Simulation summary

PdTa (P4/nmm, #129), -1.6% uniaxial strain along [100] by HSE06 hybrid DFT -> minimum optical phonon frequency ω_min at the Γ point (imaginary modes negative) 137.1 cm⁻¹
Sc4In2C (I4/mmm) by HSE06 hybrid DFT (remark: doubtful: it includes the strain energy of another functional's geometry) -> formation enthalpy -0.6 eV/atom
IrB (Cmcm, #63) by HSE06 hybrid DFT -> mean density of states in a window of roughly ±0.2 eV centred on E_F 0.131 states/eV per atom
PdIrO₄ (Cmmm, #65), +2.25% biaxial strain in the (001) plane, other dimensions held by r2SCAN meta-GGA (remark: without LO-TO splitting) -> highest Γ-point phonon frequency 661 cm⁻¹
Zn₂Pt₃W (P4/mmm, #123) by HSE06 hybrid DFT (remark: without LO-TO splitting) -> highest Γ-point phonon frequency 206 cm⁻¹
Au₂YMg (P6₃/mmc, #194) by HSE06 hybrid DFT (remark: doubtful: it includes the strain energy of another functional's geometry) -> formation enthalpy -0.8 eV/atom
InPd₉Sb₂ (P3̄m1, #164), on the lattice of Ni9InSb2 by GGA-PBEsol -> mean density of states in a window of roughly ±0.4 eV centred on E_F 0.235 states/eV per atom
ordered Hf₂In₀.₅Al₀.₅ (P6̄m2, #187), on the lattice of Sc4InAl by GGA-PBEsol -> mean density of states in a window of roughly ±0.2 eV centred on E_F 0.979 states/eV per atom, free-carrier plasma energy averaged over all directions 3.434 eV, bare in-plane plasma frequency ω_p,ab 3.187 eV, ħω_p,c 3.881 eV, orientationally averaged ρλ figure of merit 14.32 10⁻¹⁶ Ω m², in-plane ρ_0 × λ (⊥ c) 16.11 10⁻¹⁶ Ω m²
CdAg₂Se₄ (I4₁/a, #88), at 6 GPa by DFT-LDA -> mean atomic volume 20 Å³ per atom
3R-MoS₂ (R3m, #160), +3% uniaxial strain along [0001] by DSH -> calculated band gap E_g 1.7 eV
In₄Co (Pm3̄m, #221) by SOGGA -> mean atomic volume 23 Å³ per atom
CuMgO₂ (P4/mmm, #123) by r2SCAN meta-GGA -> formation enthalpy -1.5 eV/atom
In₃BP₄ (Pmm2, #25) by r2SCAN meta-GGA -> electron band mass 0.30 mₑ
Al₃NbTi₂ (Cmmm, #65) by r2SCAN meta-GGA -> electron-phonon coupling constant λ 0.450, electron mean free path at room temperature 6.526 nm
AlBP2 (P3m1), at 1.5 GPa by PET-OMAD-S (machine-learned potential) -> mean atomic volume 15 Å³ per atom
Ni3Pd3In2Sn4 (Imm2) by rMS-RPBEl -> mean density of states in a window of roughly ±0.4 eV centred on E_F 0.392 states/eV per atom
GaCaAsO (P6₃mc, #186) by r2SCAN meta-GGA (remark: without LO-TO splitting) -> highest Γ-point phonon frequency 641 cm⁻¹
La3Tl3S3TeSe2 (Cm) by GGA-PBEsol -> static dielectric constant ε_0 21
Ga₃InAs₃N (Pm, #6), +3.6% uniaxial strain along [001], other dimensions held by GGA-PBEsol -> calculated band gap E_g 0.0 eV
Sr2Ca2Bi2S (I4/mmm), -3% uniaxial strain along [001] by evGW0@r2SCAN -> calculated band gap E_g 1.3 eV
ZrPd2O6 (P-31m), +0.5% uniaxial strain along [1-100] by SevenNet-l3i5 (machine-learned potential) -> strain energy 0.169 meV/atom, tension-positive uniaxial stress 0.922 GPa
MoReS₃Te (P3m1, #156) by r2SCAN+rVV10 -> mean atomic volume 19 Å³ per atom
InAgCl₄ (I4̄, #82), at 6 GPa by HSE06 hybrid DFT (remark: doubtful: it relaxed to a cell whose proportions differ from the given one's by over 8%) -> mean atomic volume 24 Å³ per atom
CdHg3Te4 (R3m) by GGA-PBEsol (remark: without LO-TO splitting) -> highest Γ-point phonon frequency 148 cm⁻¹
ordered MgAl₀.₅Ga₁.₅O₄ (R3̄m, #166) by AM05 -> calculated band gap E_g 3.6 eV
Bi₂Sr₄O (I4mm, #107) by GGA-PBEsol -> minimum optical phonon frequency ω_min at the Γ point (imaginary modes negative) 52.27 cm⁻¹, isotropic average of the lattice thermal conductivity tensor at room temperature 1.555 W/(m K), in-plane (⊥ c) lattice thermal conductivity at room temperature 1.953 W/(m K), c-axis lattice thermal conductivity at room temperature 0.758 W/(m K), direction-averaged lattice contribution to the thermal conductivity at room temperature with every element isotopically pure 1.557 W/(m K)
ZrSnSe4 (C2/m) by optB86b-vdW -> mean density of states in a window of roughly ±0.2 eV centred on E_F 0.264 states/eV per atom
NiPdIrTa (I4̄m2, #119) by DFT-LDA -> mean density of states in a window of roughly ±0.2 eV centred on E_F 0.681 states/eV per atom, avg. Fermi velocity v_F 3.235 10⁵ m/s
AgHg2GaSe4 (I-42m) by revM11 -> calculated smallest valence-to-conduction band gap at the same k-point 4.570 eV
Sc2InAl3N6 (P-3m1) by GGA-PBEsol -> m_h* (harmonic average over directions) 0.639 mₑ, shear modulus (VRH average) 151.8 GPa, E_Hill 372.4 GPa, elastic stiffness constant C11 453.2 GPa, elastic stiffness constant C12 129.3 GPa
ZnO2 (Pa-3) by HSE06 hybrid DFT -> calculated band gap E_g 4.5 eV; vs measured: ZnO2 (Pa-3): band gap = 4.6 eV (nanostructure, optical absorption)
Ag₃PO₄ (I4̄2m, #121) by DFT-LDA -> calculated band gap E_g 0.0 eV